Simulation summary

Formula, Symmetry, Theory, Remark, E_f [eV/atom], lab value
orthorhombic LiCd₂InSe₂S₂, Fmm2, r²SCAN, -, -0.94, -
cubic ScRuCoIn, F4̄3m, PET-OMat-S (machine-learned potential), -, -0.22, -
monoclinic Mn₂FeCo₃Si₆, C2/m, RPA@PBEsol, doubtful: it includes the strain energy of another functional's geometry, -0.30, -
rhombohedral Hg₄ZnS₃Se₂, R3m, PET-OMAD-S (machine-learned potential), -, -0.29, -
tetragonal CsLiO, P4/nmm, RPA@r2SCAN, doubtful: it includes the strain energy of another functional's geometry, -1.56, -
trigonal ZrPbPtS₆, P3m1, r2SCAN+rVV10+SOC, -, -0.82, -
tetragonal Ba₂Sr₂Zn₄Si₃Ge, I4mm, HSE, -, -0.41, -
rhombohedral PtNi₃, R3̄m, RPA@PBEsol, doubtful: it includes the strain energy of another functional's geometry, -0.01, -
rhombohedral AuIrSe₂, R3̄m, r²SCAN, -, -0.28, -
rhombohedral CaAl₂As₂, R3̄m, SevenNet-0 (machine-learned potential), -, -0.67, -
tetragonal Ba₂Ca₂As₂O, I4/mmm, WC, -, -1.92, -
LaTaO4, I41/a, GGA-PBEsol, -, -3.29, -
orthorhombic NaO₃, Imm2, GGA-PBEsol, -, -0.60, -
SrAg2GaGe, Imm2, PET-MAD-S 1.6 (machine-learned potential), -, -0.35, -
TaPtS3Se, P3m1, r2SCAN+rVV10, -, -0.79, -
rhombohedral BaSr₂W₂O₉, R3m, r²SCAN, -, -2.91, -
hexagonal Au₅Al, P6̄2m, HSE, doubtful: it includes the strain energy of another functional's geometry, -0.15, -
tetragonal RuPdP, P4/nmm, r²SCAN, -, -0.52, -
triclinic CsScGeBr₃Cl₃, P1, LAK, doubtful: it includes the strain energy of another functional's geometry, -1.82, -
CaCl2, P42/mnm, r²SCAN, -, -2.72, "CaCl2 (Pnnm): formation enthalpy = -795.7 kJ/mol (298 K, experimental value from the JANAF tables)"
Cd3AsClI2, Pm, rSCAN, doubtful: it includes the strain energy of another functional's geometry, -0.71, -
PbZn4SeTe4, I4/mmm, rev-vdW-DF2, -, -0.31, -
orthorhombic Cs₂Li₄AsSb, Pmm2, WC, -, -0.66, -
rhombohedral Mg₂BeZnS₄, R3m, GGA-PBEsol, -, -1.12, -